Zn3Ga2Se6 (space group R3), +1% uniaxial strain along [0001] by SG4 => elastic strain energy 0.584 meV per atom, σ (uniaxial, tension positive) 0.917 GPa
ilmenite-type magnesium metagermanate by PBEsol (remark: without LO-TO splitting) => highest optical phonon frequency at Γ 686 cm^-1; vs measured: highest zone-centre phonon = 722 cm⁻¹ (powder, Raman and infrared spectroscopy)
AlGaV2O8 (space group C2/m) by PET-OMAD-S (machine-learned potential) => Debye temperature derived from elastic moduli 585.8 K
rhombohedral aluminum oxide (space group R3m, #160), +1.5% isotropic strain within the (0001) plane by HSE06 => calculated energy band gap 5.8 eV; vs measured: unstrained Al2O3 (sapphire, R-3c): band gap = 9.0 eV
tetragonal AgAl3As2Te2 (space group P-4m2, #115) by PET-OMAD-S (machine-learned potential) => incompressibility 57 GPa
trigonal HgCd2SSe2 (space group P3m1, #156), cell parameters taken from HgZn2SSe2 by PET-MAD-S 1.6 (machine-learned potential) (remark: without LO-TO splitting) => highest optical phonon frequency at Γ 328 cm^-1
tetragonal Ca2CdSe2F2 (space group P-4m2, #115) by r²SCAN => density 4.618 g/cm^3, average nearest-neighbor distance 2.478 Å, lattice constant a 3.901 Å, cell length c 9.182 Å, avg. NN distance at the Ca site (4 neighbors) 2.342 Å
tetragonal In3SbSe2 (space group I4/mmm, #139), +0.8% [110] uniaxial strain by r²SCAN => volume 26 A^3/atom
hexagonal WAlB4 (tungsten aluminum boride) (space group P6/mmm, #191) by PBEsol => volume 9 A^3/atom
tetragonal intermetallic MoPt4 (space group I4/m, #87), +0.5% isotropic strain within the (001) plane by r²SCAN => perpendicular strain ε_⊥ along the (001) normal -0.551 %
FeIr7 (space group Fm-3m), at 20 GPa by LDA (remark: not the ground state) => calculated energy band gap 0.0 eV
rhombohedral CaZn3SeTe3 (space group R3m, #160), +1.6% (0001) biaxial strain, out-of-plane dimension fixed by LDA => elastic strain energy 5.001 meV per atom, avg. in-plane stress (+ = tension) 1.674 GPa
tetragonal CaAlAs (calcium aluminum arsenide) (space group I4/mmm, #139) by HSE06 (remark: doubtful: the cell is unstable against strain in DFT) => elastic stiffness coefficient c11 54.84 GPa, elastic stiffness coefficient c12 82.09 GPa, elastic stiffness coefficient c13 24.52 GPa, elastic stiffness coefficient c33 90.32 GPa, elastic stiffness coefficient c44 32.03 GPa
trigonal TlCdBiCl6 (thallium cadmium bismuth chloride) (space group P312, #149) by EV93 => calculated lowest direct bandgap 4.020 eV
orthorhombic Rb2PdAs2 (rubidium palladium arsenide) (space group Cmcm, #63) by rev-vdW-DF2 => volume 31 A^3/atom
cubic intermetallic Hf2WPt (space group Fm-3m, #225) by PBEsol => volume 18 A^3/atom
monoclinic Sr2ZrPbO6 (strontium zirconium lead oxide) (space group Pm, #6) by r2SCAN+rVV10 (remark: doubtful) => orientationally averaged effective hole mass (harmonic average) 2.086 m_0
hexagonal Pd2Si3 (palladium silicide) (space group P6_3/mmc, #194) by PET-OMat-S (machine-learned potential) => VRH shear modulus G 35.01 GPa, E_Hill 96.53 GPa, elastic stiffness coefficient c11 165.3 GPa, elastic stiffness coefficient c12 121.1 GPa, elastic stiffness coefficient c13 100.5 GPa, elastic stiffness coefficient c33 222.2 GPa
rhombohedral RbScTe2 (rubidium scandium telluride) (space group R-3m, #166), uniaxial [1-100] strain of +1%, laterally clamped by PBEsol => elastic strain energy 0.591 meV per atom, σ (uniaxial, tension positive) 0.572 GPa
cubic MgZn3Te4 (magnesium zinc telluride) (space group P-43m, #215) by evGW0@r2SCAN => calculated lowest direct bandgap 2.698 eV; vs measured: MgZn3Te4 (alloy, F-43m): band gap = 2.4 eV (UV-vis-NIR transmittance)
KAuS2 (space group P4/mbm) by SevenNet-0 (machine-learned potential) => elastic stiffness coefficient c44 3.96 GPa, highest Γ-point phonon frequency of the simulation cell 308.2 cm^-1, isotropic Poisson ratio (VRH) 0.311, polycrystalline longitudinal sound velocity 2.337 km s⁻¹, aggregate shear-wave velocity V_S 1.224 km s⁻¹, Debye temperature derived from elastic moduli 137.8 K
trigonal zirconium tungstate (space group P-3m1, #164) by r2SCAN+D3(BJ) => average electron effective mass 0.81 m_0
ZnNiSb2 (space group P-3m1), on the lattice of AuNiSb2 by AM05 => calculated energy band gap 0.0 eV
NbC (space group Cmcm) by vdW-DF3-opt2 => volume 12 A^3/atom; vs measured: NbC (Fm-3m): volume = 11.16 Å³/atom (diffraction)